First-principles data

Within PET-MAD-S 1.6 (machine-learned potential), NaLiPb2S3 in Cm is found to have an average volume per atom of 26.3 Å3/atom. CuMoFe2Pt4 in P4/mmm (+1.5% biaxial strain in the (001) plane) was studied in CHGNet 0.3.0 (machine-learned potential), where its average volume per atom equals 14.4 Å3/atom. Sn4Si7C in Pm (-2% biaxial strain in the (010) plane) was studied in r²SCAN, where its average volume per atom equals 21.8 Å3/atom. CdHg2ZnS4 in C2 was studied in Stillinger-Weber (force field), where its average volume per atom equals 23.7 Å3/atom. Bi2Se2Te in R3m (+1% biaxial strain in the (0001) plane) was studied in rev-vdW-DF2, where its average volume per atom equals 31.1 Å3/atom. As measured, unstrained Bi2Se2Te (R-3m) has a volume of 29.43 Å³/atom (diffraction). Within r²SCAN, Ba2SrIn2As4 in C2/m (+2.4% biaxial strain in the (001) plane) is found to have an average volume per atom of 31.4 Å3/atom. UCo2Ge2 in I4/mmm was studied in GGA-PBEsol, where its average volume per atom equals 15.1 Å3/atom. Experiment gives it a volume of 15.81 Å³/atom (diffraction). Within GGA-PBEsol, TiNbNiAl5 in P2 is found to have an average volume per atom of 15.0 Å3/atom. Co4NiCu3 in R-3m (+0.5% biaxial strain in the (10-10) plane) was studied in EAM (force field), where its average volume per atom equals 11.4 Å3/atom. Y3ZnGa2 in I4/mmm was studied in r²SCAN, where its average volume per atom equals 22.6 Å3/atom. Within MACE-MPA-0 (machine-learned potential), Fe2CrCSn in P4/mmm (-2% biaxial strain in the (001) plane) is found to have an average volume per atom of 11.6 Å3/atom. Y4Ni2ZnGa in R-3m was studied in PET-OMat-S (machine-learned potential), where its average volume per atom equals 21.1 Å3/atom. Within GGA-PBEsol, Ti3Co13 in P-6m2 is found to have an average volume per atom of 11.0 Å3/atom. Within LDA, Ga7AlAs2Sb6 in Pm (+0.8% biaxial strain in the (001) plane) is found to have an average volume per atom of 26.6 Å3/atom. Within PET-OMAD-S (machine-learned potential), Cd4S2SeTe in P-4m2 is found to have an average volume per atom of 27.8 Å3/atom. Within GGA-PBEsol, MnPb2 in I4/mcm (remark: not the ground state) is found to have an average volume per atom of 22.4 Å3/atom. Within GGA-PBEsol, Sr2ZnBN3 in P4/mmm is found to have an average volume per atom of 15.5 Å3/atom. W2CoNi2Si4 in P3m1 was studied in GGA-PBEsol, where its average volume per atom equals 13.8 Å3/atom. ZnSc2O in R-3m was studied in LDA, where its average volume per atom equals 14.3 Å3/atom. WCo4Pt in F-43m was studied in r²SCAN (remark: doubtful), where its average volume per atom equals 12.2 Å3/atom. Hf2Pt3Ru3 in Pmmm was studied in r²SCAN, where its average volume per atom equals 15.5 Å3/atom. SrPbNb4O12 in P2/m was studied in GGA-PBEsol, where its average volume per atom equals 13.3 Å3/atom. Within HSE, Ta4CoRh in F-43m (remark: not the ground state; doubtful) is found to have an average volume per atom of 17.0 Å3/atom. Within GGA-PBEsol, La2MoWN6 in R3 is found to have an average volume per atom of 12.7 Å3/atom.